ordered Mg0.6Hg0.4Se (Imm2), temperature: 300 | DFT-r2SCAN | lattice thermal conductivity along c at 300 K by the Boltzmann equation in r2SCAN: 1.04 W/(m K)
Ca2TiO4 (P4_122) | DFT-r2SCAN | formation energy: -3.3 eV/atom
ordered CuGaTe0.5S1.5 (C2) | r2SCAN+rVV10 | static dielectric constant: 11
CuIn3Sb2Te2 (P-4m2) | TASK | computed excess of the least direct gap over the band gap in TASK: 0.00 eV
TcCuAl2 (Fm-3m) | anisotropic Eliashberg theory in r2SCAN | superconducting temperature by anisotropic Eliashberg theory in r2SCAN: 0.2 K
CaLa2Se4 (I-42d) | r2SCAN+rVV10 | lattice thermal conductivity in its best direction at 300 K by the Boltzmann equation in r2SCAN: 1.53 W/(m K)
SrBiSe2F (P2_1/m), temperature: 900, bands: hse06, carriers: electrons, doping: 19 | perturbation theory (r2SCAN) | electronic permittivity, as AMSET was given it: 12.8
Sr2Bi2O2S3 (C2/m) | DFT-HSE06 | computed band gap: 2.0 eV
baddeleyite-type niobium oxynitride | DFT-r2SCAN | shear modulus: 124 GPa | Young's modulus: 321 GPa
Co4InO8 (F-43m) | DFT-r2SCAN | density: 5.88 g/cm³ | energy above competing phases: 69 meV/atom | cohesive energy: 4.70 eV/atom | states at Fermi level: 0.45 per eV per atom
CaWN3 (C2/m) | r2SCAN, harmonic | lowest optical phonon at Γ (negative if imaginary) by r2SCAN: 86 cm⁻¹ | highest phonon at Γ without the LO shift by r2SCAN: 1293 cm⁻¹ | lowest phonon among the waves that double the cell (negative if imaginary) by r2SCAN: 34 cm⁻¹ | most imaginary phonon (negative, or 0 if there is none) by r2SCAN: 0 cm⁻¹ | top of the phonon spectrum by r2SCAN: 1305 cm⁻¹ | mean phonon frequency by r2SCAN: 404 cm⁻¹
MgCoTi(AsO4)3 (R3c) | Boltzmann equation in r2SCAN+U (remark: without scattering by spins) | ratio of the best direction's lattice thermal conductivity to the worst's at 300 K by the Boltzmann equation in r2SCAN+U: 1.05 | lattice thermal conductivity in its worst direction at 300 K by the Boltzmann equation in r2SCAN+U: 2.35 W/(m K) | mean lattice thermal conductivity in r2SCAN+U at 300 K: 2.39 W/(m K)
SrCaYRuO6 (P2_1) | DFT-r2SCAN | bulk modulus: 150 GPa
Ag2MgGeS4 (I-4) | r2SCAN's bands fitted to HSE06's (with spin-orbit coupling) | band gap of the bands used, in HSE06 with spin-orbit coupling: 2.44 eV
Sc6Fe2Al (Immm) | DFT-r2SCAN | volume: 20 Å³/atom
BeSnAsP (Cc) | DFT-HSE06 | computed band gap: 1.4 eV
Sr3Ga2P4 (C2/c) | TASK | computed excess of the least direct gap over the band gap in TASK: 0.14 eV
BaO3 (Aea2) | r2SCAN+rVV10 | volume: 16 Å³/atom
(201) Ag2SnTe2S surface (Cmc2_1) | DFT-r2SCAN (remark: perhaps lowered by a distortion) | surface energy: 0.3 J/m2
CaZrTeO6 (P312) | DFT-r2SCAN | computed band gap: 3.4 eV
ordered Mg0.5Cd0.5Se (P-4m2) | strained cells' stresses (r2SCAN) | longitudinal modulus, as AMSET was given it: 72 GPa
wurtzite-stannite Cu2CdGeS4 (Pmn21) | TASK | computed band gap: 1.4 eV [observed: band gap = 2.05 eV (orthorhombic wurtzite-like, quoted from earlier experiment)]
CaIrIn4 (Pmma) | the Boltzmann equation for a metal (on r2SCAN's electron-phonon coupling, with PBEsol's spin-orbit correction) | mean free path of electrons at 300 K in r2SCAN, with any correction for spin-orbit coupling: 14.8 nm | phonon-limited resistivity at 300 K: 23.12 μΩ cm | resistivity at 300 K of a square wire 8 nm wide in r2SCAN, with any correction for spin-orbit coupling: 31.1 μΩ cm | Drude lifetime of the electrons at 300 K in r2SCAN, with any correction for spin-orbit coupling: 19.3 fs | ratio of the highest to the lowest resistivity by direction in r2SCAN, with any correction for spin-orbit coupling: 2.78 | phonon-limited resistivity at 300 K along the best direction in r2SCAN, with any correction for spin-orbit coupling: 14.43 μΩ cm
ScZrBi (I4/mmm) | DFT-PBEsol | formation energy: -0.6 eV/atom